crystal & space group & system & theory & net magnetic moment [μB/atom] & measured \\
\hline
cubic CoFeCrSi & F$\bar{4}$3m & - & r2SCAN meta-GGA & 0.75 & CoFeCrSi (alloy, Fm-3m): saturation moment per atom 0.705 μB (saturation magnetization) \\
Gd3GaO & P-4m2 & on the lattice of Gd3AlO & DFT (PBEsol) & 0.00 & - \\
tetragonal PtFe & P4/mmm & on the lattice of TaPt & r2SCAN meta-GGA & 1.81 & unstrained PtFe (P4/mmm): net moment 1.7 μB/atom \\
rhombohedral FeBiO$_3$ & R3c & -1.5% uniaxial strain along [0001] & mBJ & 0.00 & FeBiO3 (perovskite): saturation moment per atom 0.01 μB (in a saturating field, 5 K, weak ferromagnetism of canted antiferromagnet, epitaxial film, SQUID magnetometry) \\
stannite-type InMn$_2$CuSe$_4$ & - & -2.25% biaxial strain in the (001) plane & AM05 & 0.00 & - \\
FeCo3Pt2 & P2/m & - & BLYP+SOC & 1.36 & - \\
rhombohedral MnCoO$_3$ & R$\bar{3}$ & - & r2SCAN meta-GGA & 0.00 & saturation moment per atom 0.14 μB (ilmenite, approximate, per formula unit) \\
tetragonal Al$_4$Mn$_4$SiGe$_3$ & I4mm & - & DFT (PBEsol) & 0.55 & - \\